First-principles data

We ran r2SCAN on tetragonal Ga2Ni2Sr (space group P4/nmm, no. 129) and found that its formation energy per atom is -0.38 eV atom⁻¹.
We ran RPA@r2SCAN on orthorhombic AgCoW2 (space group Pmm2, no. 25) (remark: doubtful: it includes the strain energy of another functional's geometry) and found that its formation energy per atom is 0.55 eV atom⁻¹.
We ran r2SCAN on orthorhombic Pt3Fe3V2 (space group Pmmm, no. 47) (remark: doubtful) and found that its formation energy per atom is -0.43 eV atom⁻¹.
When tetragonal PbGa4Zn3Sr2 (space group P-4m2, no. 115) is calculated with PBEsol, the formation energy per atom is -0.33 eV atom⁻¹.
When orthorhombic SiH3BrClF (space group Pnma, no. 62) is calculated with r2SCAN+rVV10, the formation energy per atom is -0.64 eV atom⁻¹.
When tetragonal Cu5MnSb (space group P4/mmm, no. 123) is calculated with SevenNet-l3i5 (machine-learned potential), the formation energy per atom is 0.09 eV atom⁻¹.
When Cu3AsS4 (space group Pc) is calculated with PBEsol, the formation energy per atom is -0.18 eV atom⁻¹. As measured, Cu3AsS4 (Pmn21) has a formation enthalpy of -172.2 kJ/mol (powder, 298 K, EMF).
When tetragonal ZnIr2Zr2 (space group P4/mbm, no. 127) is calculated with PBEsol, the formation energy per atom is -0.59 eV atom⁻¹.